cubic Ba2TiSnO6 [Fm-3m]; PBEsol; E_form -2.81 eV per atom
trigonal CaCo2As2 [P-3m1]; PBEsol; E_form -0.55 eV per atom
monoclinic Ca2O2BrCl2 [C2/m]; PBEsol; E_form -1.90 eV per atom
tetragonal La3AuIn2 [P4/mmm]; HSE06; E_form -0.68 eV per atom
triclinic W2Al2S3O5 [P1]; AM05; E_form -1.50 eV per atom
monoclinic Pb2Sn3HgSe6 [Cm]; HSE06; E_form -0.42 eV per atom
tetragonal Zr2Co [I4/mcm]; MS-B86bl; E_form -0.26 eV per atom; vs experimental value: formation enthalpy = -79.3 kJ/mol (by direct synthesis calorimetry)
tetragonal Ba2PtAgN [P4/mmm]; SOGGA; E_form -0.49 eV per atom
tetragonal Ir4Pd2In5Ga [I4/mmm]; SCAN (remark: doubtful: it includes the strain energy of another functional's geometry); E_form -0.25 eV per atom
tetragonal MgScGe2 [P4/mmm]; LDA; E_form -0.51 eV per atom
monoclinic RbIBr [C2/m]; PBEsol; E_form -1.35 eV per atom
trigonal BaZrSb2O8 [P-3m1]; PBEsol+D3(BJ); E_form -2.05 eV per atom
Ag2ScBO4 [I-4]; RPA@r²SCAN; E_form -1.94 eV per atom
trigonal Ta2MoWC2 [P3m1]; r2SCAN; E_form -0.39 eV per atom
orthorhombic Cu3Co [Pmmm]; rVV10; E_form 0.12 eV per atom
CsIrSe2 [R-3m]; SevenNet-l3i5 (machine-learned potential); E_form -0.54 eV per atom
Hf2BTe [R-3m]; r2SCAN; E_form -0.80 eV per atom
orthorhombic CaLa2AuAl3Ge2 [Amm2]; AM05; E_form -0.67 eV per atom
tetragonal BaAuGaGe2 [I-4m2]; AM05 (remark: doubtful: it includes the strain energy of another functional's geometry); E_form -0.48 eV per atom
AgGaGeO4 [I-4]; r2SCAN; E_form -1.53 eV per atom
MgBi2O6 [P-31m]; HSE06; E_form -1.09 eV per atom
monoclinic MgHg3SeSTe2 [Pm]; PBEsol; E_form -0.36 eV per atom
tetragonal ZrCuSi2 [P4/nmm]; r2SCAN; E_form -0.54 eV per atom
rhombohedral Zn5SSe3Te [R3m]; PBEsol; E_form -0.62 eV per atom
monoclinic Ca2Ge2Te3Se [Pm]; rev-vdW-DF2; E_form -0.92 eV per atom
trigonal In3PSb2 [P3m1]; LDA; E_form -0.09 eV per atom
tetragonal LiHg2TlS4 [I-42m]; MS2 (remark: doubtful: it includes the strain energy of another functional's geometry); E_form -0.40 eV per atom
cubic SrPdCd4 [F-43m]; r2SCAN; E_form -0.23 eV per atom
trigonal B3P2Sb [P3m1]; LDA (remark: doubtful: it includes the strain energy of another functional's geometry); E_form -0.03 eV per atom
trigonal ZnLaPt2Al2 [P-3m1]; PBEsol; E_form -0.88 eV per atom
cubic Hf4P [Pm-3m]; LDA; E_form -0.18 eV per atom
tetragonal InNbO3 [P4mm]; MACE-MPA-0 (machine-learned potential) (remark: doubtful: it relaxed to a cell whose proportions differ from the given one's by over 8%); E_form -2.09 eV per atom